{"formula": "tetragonal EuAgTeF", "sg": "No. 129", "case": "on the lattice of EuAgSeF", "xc": "DFT-HSE06", "theoretical E_gap [eV]": 1.95}
{"formula": "orthorhombic HfGeO₄", "sg": "No. 65", "case": "-3.6% biaxial strain in the (100) plane", "xc": "WC", "theoretical E_gap [eV]": 1.51}
{"formula": "C18H8N4Te2", "sg": "C2/m", "case": "-1% biaxial strain in the (001) plane", "xc": "rVV10", "theoretical E_gap [eV]": 0.00}
{"formula": "trigonal Sn₃HfS₃Se₅", "sg": "No. 156", "xc": "DFT-PBEsol", "theoretical E_gap [eV]": 0.59}
{"formula": "tetragonal InS", "sg": "No. 139", "case": "at 1.5 GPa", "measured": "InS (Pnnm) at ambient pressure: band gap = 1.9 eV (single crystal, 300 K, optical measurements)", "xc": "DFT-HSE06", "theoretical E_gap [eV]": 0.67}
{"formula": "cubic InBr", "sg": "No. 221", "measured": "InBr (Cmcm): band gap = 2.13 eV (single crystal, 2 K, wavelength-modulated absorption)", "xc": "evGW@r2SCAN", "theoretical E_gap [eV]": 2.45}
{"formula": "trigonal In₂TeSe", "sg": "No. 164", "xc": "HSE06+D3(BJ)", "theoretical E_gap [eV]": 0.92}
{"formula": "hafnon (HfSiO₄)", "case": "+1% uniaxial strain along [001]", "measured": "unstrained HfSiO4 (amorphous): band gap = 6.0 eV", "xc": "DD-PBE0", "theoretical E_gap [eV]": 7.99}
{"formula": "tetragonal CaLiSeF", "sg": "No. 129", "xc": "WC", "theoretical E_gap [eV]": 3.00}
{"formula": "tetragonal Pb₄SbAsBr₂", "sg": "No. 119", "case": "+4.5% biaxial strain in the (001) plane", "xc": "DFT-HSE06", "theoretical E_gap [eV]": 0.17}
{"formula": "orthorhombic Nb₂Ni₂GeSi", "sg": "No. 26", "xc": "DFT (LDA)", "theoretical E_gap [eV]": 0.00}
{"formula": "hexagonal TiIn₃C₃", "sg": "No. 194", "xc": "HISS", "remark": "doubtful: a missing or small moment may come from starting with too little spin, or none", "theoretical E_gap [eV]": 0.00}